Computed values

Compound; System; Theory; Average volume per atom [Å^3/atom]; experiment
CaF2-type CoSi2; ε_[111] = -2%, uniaxial; PBEsol; 12; unstrained CoSi2 (Fm-3m): volume = 12.87 Å³/atom (diffraction)